When niobium tin carbide MAX phase is calculated with vdW-DF2, the bulk modulus B is 121 GPa. Experimentally, it has a bulk modulus of 180 GPa (MAX phase).
When elemental barium-I is calculated with HSE06+D3, the bulk modulus B is 9 GPa. Experiment gives it a bulk modulus of 9.3 GPa (quoted experiment).